- NiIr3La2As2P2 (space group P2, no. 3), (2,2) superlattice: PBEsol+DMFT largest lasting moment of a d shell in the paramagnet 0.138 μB, largest instantaneous moment of a d shell 1.010 μB, mass enhancement of the quasiparticles 1.114
- Ga2B2P3Sb (space group P3m1): MACE-MPA-0 (machine-learned potential) volume 18 Å³/atom
- Ga2Al2Co3Mn (space group P4/mmm, no. 123), (4,4) superlattice: PET-OMat-S (machine-learned potential) volume 12 Å³/atom
- GdAlGa (space group P6/mmm), 1 + 1 superlattice: r²SCAN+SOC density of states within about 0.4 eV of the Fermi level 0.420 states/eV per atom, largest spin moment on one atom 6.856 μB, largest orbital moment on one atom, in size 0.017 μB
- ordered Cs0.5Rb0.5CuS0.5Se0.5 (space group Amm2, no. 38), (1,1) superlattice: r2SCAN meta-GGA formation energy -0.9 eV/atom
- BeMgCdSSe2 (space group Pmn21), 2 + 2 superlattice: optPBE-vdW (remark: doubtful: it includes the strain energy of another functional's geometry) formation energy -0.9 eV/atom
- NbSe2H (space group R3m, no. 160): RPA@r²SCAN formation energy -0.8 eV/atom
- Ga2AuFe (space group Pmma, no. 51): HSE06 hybrid DFT density of states within about 0.4 eV of the Fermi level 0.276 states/eV per atom, spin polarisation near the Fermi level -10.70 %, largest spin moment on one atom 2.651 μB
- ordered Sr0.5Ca0.5NiSnGe2 (space group Aem2, no. 39), (2,2) superlattice: PET-OMat-S (machine-learned potential) volume 21 Å³/atom
- PtNb4 (space group R-3m, no. 166): PET-MAD-S 1.6 (machine-learned potential) bulk modulus 159 GPa
- Pd3Cu3Co2 (space group Pmmm, no. 47), (1,1) superlattice: DFT (PBEsol) density of states within about 0.4 eV of the Fermi level 1.097 states/eV per atom, spin polarisation near the Fermi level -68.66 %, largest spin moment on one atom 1.990 μB
- MoTaN (space group P4/nmm, no. 129): MS2 (remark: doubtful: it includes the strain energy of another functional's geometry) formation energy -0.8 eV/atom
- NiVGe (space group P-6m2, no. 187): r2SCAN meta-GGA lattice constant a 4.008 Å, lattice constant c 2.728 Å, density 7.975 g/cm³, mean distance to the nearest neighbour 2.438 Å, mean distance from V to its 14 nearest neighbours 2.692 Å
- CuSr2O3 (space group Immm, no. 71): r2SCAN meta-GGA theoretical band gap 0.0 eV; vs lab value: band gap = 1.5 eV (single-chain cuprate)
- Co3PtZr2Ge4 (space group P-4m2, no. 115): PBEsol+DMFT largest lasting moment of a d shell in the paramagnet 0.326 μB, largest instantaneous moment of a d shell 1.459 μB, mass enhancement of the quasiparticles 1.273
- ordered TiNiSi0.5Ge0.5 (space group P21/m, no. 11), (2,2) superlattice: PET-OMat-S (machine-learned potential) volume 14 Å³/atom